Simulation summary

BaNiO8Te2 [R-3] | PBEsol | formation energy -1.23 eV/atom
SrHfS3 [R-3] | vdW-DF2 (remark: doubtful: it includes the strain energy of another functional's geometry) | formation energy -2.10 eV/atom
iron platinum (FePt) [R-3m] | SCAN+rVV10 | volume 13.4 Å³/atom; vs measured: FePt (P4/mmm): volume 13.80 Å³/atom (diffraction)
ordered MnRu2Sb0.25As0.75 [Pm-3m], uniaxial [001] strain of -2.25% | PBEsol+DMFT | largest lasting moment of a d shell in the paramagnet 3.563 μB | largest instantaneous moment of a d shell 3.718 μB
chromous sulfide (CrS) [P63/mmc], +2.4% biaxial strain parallel to (0001), zero out-of-plane strain | PBEsol | density of states within about 0.2 eV of the Fermi level 0.748 states/eV per atom | mean Fermi velocity 2.913 10⁵ m/s | largest spin moment on one atom 2.494 μB | magnetocrystalline anisotropy (positive for an easy axis) -0.026 meV/atom | magnetocrystalline anisotropy per volume (positive for an easy axis) -0.299 MJ/m³ | orbital moment of the most magnetic element -0.018 μB; vs measured: unstrained CrS (monoclinic, C2/c): ordered moment 3.4 μB (for Cr, neutron diffraction)
strontium rhodium iridium germanide (SrRhIrGe2) [I-4m2], under biaxial strain of +0.5% in the (110) plane | LAK | volume 19.9 Å³/atom
CsFGeO3Pb [P-6m2] | GW (G₀W₀@HSE06) | computed smallest direct gap 5.211 eV
intermetallic Pt3Zn4 [R-3m] | HSE06 | density of states within about 0.2 eV of the Fermi level 0.316 states/eV per atom | shear modulus (Hill average) 34.48 GPa | Young's modulus (Hill average) 95.74 GPa | elastic constant C11 220.5 GPa | elastic constant C12 123.4 GPa | elastic constant C13 102.5 GPa
TaW2Ru [Fm-3m] | OFR2 | computed band gap 0.00 eV
Br2GeLa2 [P-3m1], at the lattice parameters of La2SiBr2 | GW (G₀W₀@HSE06) | computed smallest direct gap 0.904 eV
h-Al2Ti, under biaxial strain of +1.5% in the (100) plane | PBEsol | density of states within about 0.2 eV of the Fermi level 0.438 states/eV per atom | energy relative to the unstrained cell 4.814 meV/atom | mean in-plane stress, positive in tension 3.218 GPa
PtPd2Ga [P4/mmm] | PET-OMat-S (machine-learned potential) | shear modulus (Hill average) 46.03 GPa | Young's modulus (Hill average) 126.9 GPa | elastic constant C11 204.2 GPa | elastic constant C12 159.8 GPa | elastic constant C13 156.6 GPa | elastic constant C33 217.1 GPa
Pb3SeTe2 [P-3m1] | r2SCAN | bulk modulus 45 GPa
intermetallic TaMnCoAl [F-43m], under biaxial strain of +0.8% in the (110) plane | PET-OMat-S+D3(BJ) (machine-learned potential) | volume 12.8 Å³/atom
BrFN2Sr4 [R-3m] | PBEsol (remark: doubtful) | hole mass (harmonic mean over directions) 2.485 m_e
O5SeSn2 [P-421c] | SevenNet-0 (machine-learned potential) (remark: without LO-TO splitting) | highest zone-center phonon frequency 788 cm-1
C20H20F6O4PS12 [P-1], 6 GPa | r2SCAN+D3(BJ) | lattice constant a 5.105 Å | lattice constant b 7.937 Å | lattice constant c 15.59 Å | density 2.381 g/cm³ | mean distance to the nearest neighbour 1.319 Å | shortest distance from P to its first shell of neighbours 1.610 Å; vs measured: C20H20F6O4PS12 (P-1): a = 5.781, b = 9.22, c = 15.784 Å (single crystal, 293 K, single-crystal X-ray diffraction, on the paper's own axes)
lead molybdenum oxide (Pb3MoO6) [C2/m], under biaxial strain of -2% in the (001) plane | HSE06 | computed smallest direct gap 2.034 eV | median energy of the optical transitions 6.014 eV | energy relative to the unstrained cell 5.894 meV/atom | mean in-plane stress, positive in tension -2.941 GPa
gallium monoselenide (GaSe) [Fm-3m] | HSE06 (remark: doubtful: it includes the strain energy of another functional's geometry) | formation energy -0.39 eV/atom; vs measured: GaSe (phase not stated): formation enthalpy -0.824 eV/atom (298 K)
C10H6In2F4N4 [C2/m] | r2SCAN+D3(BJ) (remark: doubtful) | hole mass (harmonic mean over directions) 2.454 m_e
tin cadmium sulfide (Sn3CdS4) [P-43m] | PET-OMat-S (machine-learned potential) (remark: without LO-TO splitting) | highest zone-center phonon frequency 244 cm-1
BrH4K5 [R-3m] | r2SCAN | volume 25.5 Å³/atom
manganese copper telluride (MnCu3Te4) [P-43m] | PBEsol | Young's modulus (Hill average) 36.73 GPa | Poisson's ratio (Hill average) 0.260 | longitudinal speed of sound in a polycrystal 2.600 km/s | transverse speed of sound in a polycrystal 1.481 km/s | elastic Debye temperature 170.8 K
stannite CZGeSe, under biaxial strain of +1% in the (100) plane | HSE06 | volume 22.3 Å³/atom; vs measured: unstrained Cu2ZnGeSe4 (I-42m): volume 21.73 Å³/atom (diffraction)
C5Si2Ti2V [P3m1], at the lattice parameters of NbTi2Si2C5 | PBEsol | elastic constant C13 93.70 GPa | elastic constant C33 264.0 GPa | elastic constant C44 40.51 GPa | largest spin moment on one atom 0.272 μB | Poisson's ratio (Hill average) 0.314 | longitudinal speed of sound in a polycrystal 8.276 km/s
intermetallic LaCuAl [P-6m2], at the lattice parameters of LaPdAl | rSCAN | density of states within about 0.2 eV of the Fermi level 1.066 states/eV per atom | mean Fermi velocity 3.095 10⁵ m/s
InSeS [C2/m] | rVV10 | lowest optical phonon at the zone centre (negative if imaginary) 53.83 cm⁻¹
AsFeO6Sr2 [I4/m], alternating spin-up and spin-down (101) planes | GW (G₀W₀@r2SCAN) (remark: doubtful: differences from other cells or methods may come from unequal k-meshes, smearings or other settings) | computed band gap 3.41 eV
rubidium calcium lead bromide (Rb2CaPbBr6) [Fm-3m] | HSE06 | density 3.744 g/cm³ | mean distance to the nearest neighbour 3.126 Å | lattice constant a 11.68 Å | mean distance from the Rb site to its 12 nearest neighbours 4.129 Å
intermetallic V3IrRh [Cmmm] | PET-OMat-S (machine-learned potential) | formation energy -0.29 eV/atom
BrF2I3Rb2 [I4mm] | PBEsol (remark: doubtful) | mean electronic relative permittivity 3.643 | long-wavelength refractive index (mean over directions) 1.909
BaGa3H3Ra2Si3 [R3] | rMS-RPBEl | hole mass (harmonic mean over directions) 0.259 m_e